DFT results

SiC3 (P-4m2), +3% biaxial strain in the (001) plane by HSE06 hybrid DFT => calculated band gap 2.64 eV
InGa$_{4}$PSb$_{4}$ (R3m, no. 160), biaxial ε$_{∥}$ = +1%, (10-10) plane by vdW-DF-cx => calculated band gap 0.00 eV
KLaHf$_{2}$O$_{6}$ (Amm2, no. 38), external pressure of 2 GPa by revTPSS => calculated band gap 3.63 eV
NaAgH$_{2}$O$_{2}$ (P2$_{1}$2$_{1}$2, no. 18), +3% [100] uniaxial strain by PBE0@PBE => calculated band gap 3.25 eV
MgGa2SiO6 (P-6m2), at 3 GPa by GGA-PBE => calculated band gap 0.73 eV
K$_{2}$Te (Fm-3m, no. 225) by RPBE => calculated band gap 2.22 eV
Ba$_{2}$ZrTiO$_{6}$ (P4/mmm, no. 123), +2.4% axial strain along [110] at fixed cross-section by HSE06 hybrid DFT => calculated band gap 3.08 eV; vs experiment: unstrained Ba2ZrTiO6 (alloy, Pm-3m): band gap 3.3 eV (diffuse reflectance)
ordered Mg$_{0.5}$Zn$_{0.5}$F$_{2}$ (I4$_{1}$/a, no. 88) by GGA-PBE => calculated band gap 4.62 eV
BiNbO$_{4}$ (Cmmm, no. 65) by PBE0 => calculated band gap 3.00 eV; vs experiment: BiNbO4 (phase not stated): band gap 2.6 eV
GeZrO$_{4}$ (P-4m2, no. 115), lattice fixed to that of HfZrO$_{4}$ by AM05 => calculated band gap 0.20 eV
K$_{2}$Ag$_{2}$SeTe (P4mm, no. 99), biaxial ε$_{∥}$ = +1%, (001) plane by HSE06 hybrid DFT => calculated band gap 1.27 eV
rock-salt LaN (Fm-3m), +4.5% shear strain between [110] and [001] by r2SCAN meta-GGA => calculated band gap 0.22 eV
Si5C3 (Cm), +0.75% shear strain between [001] and [010] by GGA-PBEsol => calculated band gap 0.00 eV
La2TaSbO8 (Cm) by HSE06+D3(BJ) => calculated band gap 4.86 eV
Sc$_{2}$YN$_{3}$ (I4/mmm, no. 139), biaxial ε$_{∥}$ = -0.8%, (001) plane by DFT-LDA => calculated band gap 0.00 eV
Sr$_{2}$GaMnO$_{5}$F (Pmmm, no. 47) by GGA-PBEsol (remark: not the ground state) => calculated band gap 0.00 eV